Calculated properties

- K6Yb3P5S20 (C2/c): RPBE spin moment per Yb atom 0.55 μB
- orthoferrite YbFeO3 (Pnma): GGA-PBEsol spin moment per Yb atom 0.55 μB, spin moment per Fe atom 2.33 μB
- Sr2YbNbO6 (P21/c): HSE06+D3 spin moment per Yb atom 0.98 μB
- hexagonal YbAgGe (P-62m): OFR2 spin moment per Yb atom 0.00 μB; vs measured: ordered moment = 1.62 μB (for Yb, neutron diffraction)
- monoclinic KYbW (C2/c): LAK spin moment per Yb atom 0.98 μB
- orthorhombic BaYb<sub>2</sub>CuO<sub>5</sub> (Pnma): r²SCAN+U spin moment per Yb atom 0.93 μB, spin moment per Cu atom 0.64 μB
- NaYbP2S6 (P-1): r²SCAN+D4 spin moment per Yb atom 0.68 μB
- zircon-type ytterbium orthovanadate: rVV10 spin moment per Yb atom 0.86 μB
- xenotime ytterbium orthophosphate: vdW-DF-cx spin moment per Yb atom 0.81 μB
- Yb2Ti2O7 (Fd-3m): AM05 spin moment per Yb atom 0.76 μB; vs measured: ordered moment = 0.95 μB (for Yb, at 0.06 K, by neutron diffraction, on a powder)
- Yb2CdS4 (Fd-3m): GGA-PBE spin moment per Yb atom 0.48 μB
- rhombohedral YbFe<sub>2</sub>O<sub>4</sub> (R-3m): r²SCAN+D4 spin moment per Yb atom 0.74 μB, spin moment per Fe atom 3.55 μB, spin moment per O atom 0.14 μB
- monoclinic KYbSiS<sub>4</sub> (P2<sub>1</sub>): BEEF-vdW spin moment per Yb atom 0.52 μB